DFT-PBEsol gives the Ti-Sn compound Ti₂Sn (I4/mcm, #140) an atomic volume of 18.7 Å^3/atom. As measured, Ti2Sn (P63/mmc) has a volume of 17.81 Å³/atom (diffraction).
DFT-r2SCAN gives Ba3Al2O6 (I4/mmm) an atomic volume of 14.8 Å^3/atom.
DFT-r2SCAN gives Co₃GaC (cobalt gallium carbide) (Pm-3m, #221) an atomic volume of 10.4 Å^3/atom.
DFT-HSE06 gives GaOF (P41212) an atomic volume of 11.4 Å^3/atom.
r²SCAN+U predicts that Cu₂MoO₅ (copper molybdenum oxide) (C2/m, #12) has an atomic volume of 13.4 Å^3/atom.
r²SCAN+rVV10 gives ErSF (P4/nmm, #129) an atomic volume of 15.4 Å^3/atom. Measurements on it find a volume of 15.94 Å³/atom (diffraction).
r²SCAN+rVV10 predicts that Sc₃PbN (scandium lead nitride) (Pm-3m, #221) has an atomic volume of 17.7 Å^3/atom.
r²SCAN+rVV10 predicts that Ag3SnTe3 (R-3) has an atomic volume of 26.9 Å^3/atom.
HSE06+D3 predicts that Na₂PdSe₂ (sodium palladium selenide) (Cmc2₁, #36) has an atomic volume of 20.8 Å^3/atom.
r²SCAN0 gives Ca₂₄Mg₇SnO₃₂ (calcium magnesium tin oxide) (Fmmm, #69) an atomic volume of 12.8 Å^3/atom.
r²SCAN+rVV10 predicts that the Hf-Os-Ir compound Hf₂OsIr (Fm-3m, #225) has an atomic volume of 17.1 Å^3/atom.
DFT-PBEsol predicts that ZrAl₄C₄ (zirconium aluminum carbide) (P-3m1, #164) has an atomic volume of 11.7 Å^3/atom.
DFT-r2SCAN gives the Ti-Zn-Al compound Ti₄Zn₃Al (Pmmm, #47) an atomic volume of 15.6 Å^3/atom.
DFT-r2SCAN gives CeCuAsH (P4/nmm, #129) an atomic volume of 16.0 Å^3/atom.
r²SCAN+rVV10 gives GdCl2 (P63/mmc) an atomic volume of 25.9 Å^3/atom.
DFT-HSE06 predicts that MgZnTe2 (P-4m2) has an atomic volume of 31.4 Å^3/atom.
DFT-r2SCAN predicts that Pt₂Se₃ (platinum selenide) (C2/m, #12) has an atomic volume of 22.3 Å^3/atom.
DFT-r2SCAN predicts that CaSb4O8 (P-1) has an atomic volume of 15.6 Å^3/atom.
r²SCAN+rVV10 gives HgGa₄Sb₄Te (R3m, #160) an atomic volume of 29.6 Å^3/atom.
DFT-r2SCAN gives the Ir-In compound Ir₇In (Fm-3m, #225) an atomic volume of 14.7 Å^3/atom.
DFT-PBEsol predicts that β-CdP₂ (P4₃2₁2, #96) has an atomic volume of 22.8 Å^3/atom. Measurements on CdP2 (P43212) find a volume of 23.04 Å³/atom (diffraction).
r²SCAN+rVV10 predicts that cubic spinel ZnAl₂S₄ has an atomic volume of 17.8 Å^3/atom. Measurements on ZnAl2S4 (Fd-3m) find a volume of 17.88 Å³/atom (diffraction).
r²SCAN+U+rVV10 gives V₃MoO₆ (vanadium molybdenum oxide) (R3, #146) an atomic volume of 10.5 Å^3/atom.
DFT-r2SCAN predicts that Ag₈Cu₈Hg₈CrGe₇S₃₂ (I-4, #82) has an atomic volume of 21.4 Å^3/atom.
r²SCAN+rVV10 gives BaBiO(BO₃) (Pnma, #62) an atomic volume of 15.1 Å^3/atom.
r²SCAN+rVV10 gives Ge5Te6 (R-3m) an atomic volume of 27.0 Å^3/atom.
r²SCANh gives ordered In₀.₇₅Al₀.₂₅P (P-43m, #215) an atomic volume of 24.1 Å^3/atom.
r²SCAN+U predicts that Sr₇Cu₈CoO₁₆ (strontium copper cobalt oxide) (Cm, #8) has an atomic volume of 12.9 Å^3/atom.
DFT-r2SCAN predicts that CrHf₁₅O₃₂ (chromium hafnium oxide) (Cm, #8) has an atomic volume of 9.8 Å^3/atom.
DFT-r2SCAN predicts that CaWO₄ (calcium tungsten oxide) (P2/c, #13) has an atomic volume of 12.8 Å^3/atom. Experimentally, CaWO4 (I41/a) has a volume of 13.02 Å³/atom (298 K, diffraction).
r²SCAN+U predicts that Mg7Ni16SnO32 (I-42m) has an atomic volume of 10.1 Å^3/atom.
DFT-r2SCAN gives tetragonal As₂O₅ an atomic volume of 12.3 Å^3/atom. Measurements on As2O5 (P212121) find a volume of 12.07 Å³/atom (diffraction).